Q: What does r2SCAN give for tetragonal PbTiO3 (space group P4mm)?
A: The volume is 13.2 Å³ per atom.
As measured, it has a volume of 12.62 Å³/atom (298 K, diffraction).